Calculated properties

Task: estimate the rev-vdW-DF2 result for half-Heusler ZrCoSb (space group F-43m, cubic).
Answer: volume 19 A^3/atom

Q: What does PBEsol, at 300 K with vibrations, on the crystal relaxed again in that give for cubic GdAl2 (space group Fd-3m, cubic)?
A: The volume is 20 A^3/atom.

Q: What does BEEF-vdW give for hexagonal MnPtGa (space group P63/mmc, hexagonal)?
A: The volume is 16 A^3/atom.
Measurements on it find a volume of 15.08 Å³/atom (diffraction).

Q: What does PBEsol give for CrB-type niobium monoboride?
A: The volume is 11 A^3/atom.
Experimentally, NbB (Cmcm) has a volume of 11.39 Å³/atom (diffraction).

Task: estimate the B3LYP result for orthorhombic Ba3Tb2P4S16 (space group Pbcn, orthorhombic).
Answer: volume 27 A^3/atom
Measurements on it find a volume of 24.74 Å³/atom (293 K, diffraction).

Q: What does optB88-vdW give for cubic TiCoSn (space group F-43m, cubic)?
A: The volume is 17 A^3/atom.
Experimentally, TiCoSn (F-43m) has a volume of 17.97 Å³/atom (diffraction).

Q: What does revPBE give for layered LiVO2 (space group R-3m)?
A: The volume is 9 A^3/atom.

Q: What does vdW-DF2 give for chalcopyrite silver aluminum sulfide?
A: The volume is 23 A^3/atom.
Experimentally, it has a volume of 20.80 Å³/atom (diffraction).

Task: estimate the r2SCAN+D4 result for PtTe (space group R-3m).
Answer: volume 23 A^3/atom
Measurements on it find a volume of 22.65 Å³/atom (diffraction).

Task: estimate the r2SCAN0 result for hexagonal Mn3Sn (space group P63/mmc, hexagonal).
Answer: volume 19 A^3/atom
In experiments on Mn3Sn (P63/mmc), the volume is 15.77 Å³/atom (diffraction).

Q: What does vdW-DF-cx give for hcp hafnium (space group P63/mmc, hexagonal)?
A: The volume is 22 A^3/atom.
In the lab, it shows a volume of 22.35 Å³/atom (diffraction).

Q: What does HSE06 give for α-ferric oxide (space group R-3c, rhombohedral)?
A: The volume is 10 A^3/atom.
Measurements on it find a volume of 10.06 Å³/atom (diffraction).

Q: What does r2SCAN give for CdI2-type tin diselenide?
A: The volume is 28 A^3/atom.
Experiment gives it a volume of 25.64 Å³/atom (diffraction).

Q: What does MS2 give for Fe3Al (space group Fm-3m)?
A: The volume is 11 A^3/atom.

Q: What does HSEsol give for schreibersite (triiron phosphide)?
A: The volume is 12 A^3/atom.

Q: What does revPBE+D3 give for trigonal Rb3Sb2Br9 (space group P-3m1, trigonal)?
A: The volume is 37 A^3/atom.
Experiment gives it a volume of 37.89 Å³/atom (diffraction).

Q: What does revPBE give for tetragonal LaAuSb2 (space group P4/nmm, tetragonal)?
A: The volume is 27 A^3/atom.
In the lab, LaAuSb2 (P4/nmm) shows a volume of 25.66 Å³/atom (diffraction).

Task: estimate the PBE result for olivine-type cadmium orthogermanate (space group Pnma, orthorhombic).
Answer: volume 14 A^3/atom
When it is measured, the volume is 13.54 Å³/atom (diffraction).

Task: estimate the HSE06+D3 result for monoclinic NbS2Cl2 (space group C2/m, monoclinic).
Answer: volume 21 A^3/atom
When it is measured, the volume is 21.90 Å³/atom (diffraction).

Q: What does PBE0 give for tetragonal Li2EuGeS4 (space group I-42m, tetragonal)?
A: The volume is 21 A^3/atom.

Task: estimate the PBEsol result for 1T-PtS2 (space group P-3m1).
Answer: volume 18 A^3/atom
When it is measured, the volume is 18.26 Å³/atom (diffraction).

Task: estimate the PET-MAD (a learned potential that was trained on r2SCAN), at its own relaxed structure and not DFT's result for zinc-blende ZnS (space group F-43m).
Answer: volume 20 A^3/atom
When it is measured, the volume is 19.09 Å³/atom (diffraction).

Q: What does PBEsol give for hexagonal Ce3Al?
A: The volume is 25 A^3/atom.
As measured, it has a volume of 29.27 Å³/atom (diffraction).

Q: What does B3LYP give for hexagonal Pd2Ge (space group P-62m, hexagonal)?
A: The volume is 16 A^3/atom.